Calculated properties

Q: What does HSE06+D3(BJ) give for C8H6Cl4 (space group P-1, #2)?
A: The calculated Eg^dir is 4.330 eV.

Q: What does MS1 give for C4H7I2NTe2 (space group Cc, #9)?
A: The calculated Eg^dir is 2.286 eV.

Q: What does DFT-HSE06 give for Y5AgSe8 (yttrium silver selenide) (space group I-4, #82)?
A: The calculated Eg^dir is 2.608 eV and the median of the optical transition energies is 5.272 eV.

Q: What does DFT-HSE06 give for CrNiF6 (chromium nickel fluoride) (space group R-3, #148) (-1% biaxial strain parallel to (0001))?
A: The calculated Eg^dir is 2.777 eV, the max. atomic spin moment ms is 1.815 Bohr magnetons, the strain energy Es is 0.318 meV per atom and the average in-plane stress (tensile positive) is -0.422 GPa.

Experimentally, La2O3 (C-form, Ia-3) has an optical gap of 5.6 eV (film, onset of strong absorption, UV absorption edge).
Q: What does PBE0@PBE give for hexagonal La2O3 (-2% biaxial strain parallel to (11-20))?
A: The calculated Eg^dir is 6.525 eV.

Task: estimate the HSE06+D3 result for C2MgN2Se2 (space group P21/c) (at 3 GPa).
Answer: calculated Eg^dir 3.840 eV

Q: What does HSE12 give for NaLi2AcP2 (space group P-3m1) (+1.6% uniaxial strain along [0001], other dimensions held)?
A: The calculated Eg^dir is 2.072 eV and the median of the optical transition energies is 5.003 eV.

As measured, PbSnO3 (Fd-3m) has a band gap of 2.8 eV (powder, UV-vis diffuse reflectance).
Q: What does rSCAN give for PbSnO3 (space group P4/mbm)?
A: The calculated Eg^dir is 3.106 eV.

Q: What does DFT-HSE06 give for Au3NO3Se (space group R3c, #161)?
A: The calculated Eg^dir is 1.428 eV.

Task: estimate the DFT-HSE06 result for wolframite-type GaTaO4 (+2% biaxial strain parallel to (001)).
Answer: calculated Eg^dir 5.392 eV, strain energy Es 9.392 meV per atom and average in-plane stress (tensile positive) 6.819 GPa

Task: estimate the DFT (LDA) result for Pb4Hg2S5Se (space group P3m1).
Answer: calculated Eg^dir 0.164 eV

Q: What does evGW0@r2SCAN give for scheelite-type BaWO4 (space group I41/a) (-2.4% uniaxial strain along [001])?
A: The calculated Eg^dir is 7.573 eV.

Experimentally, MgTe (F-43m) has a band gap of 3.6 eV.
Task: estimate the HSE06+D3 result for NiAs-type MgTe (space group P6_3/mmc, #194).
Answer: calculated Eg^dir 2.872 eV and energy relative to the P-3m1 phase -40.87 meV per atom

Q: What does vdW-DF-cx give for ordered Sb2S0.5Se1.5Te (space group R3m, #160)?
A: The calculated Eg^dir is 0.393 eV.

Task: estimate the B3LYP result for Bi3AlO6 (bismuth aluminum oxide) (space group R3, #146) (at 9 GPa).
Answer: calculated Eg^dir 3.376 eV

Q: What does GFN1-xTB (tight binding) give for ordered Sn0.5Si2.5N4 (space group F-43m, #216)?
A: The calculated Eg^dir is 3.008 eV.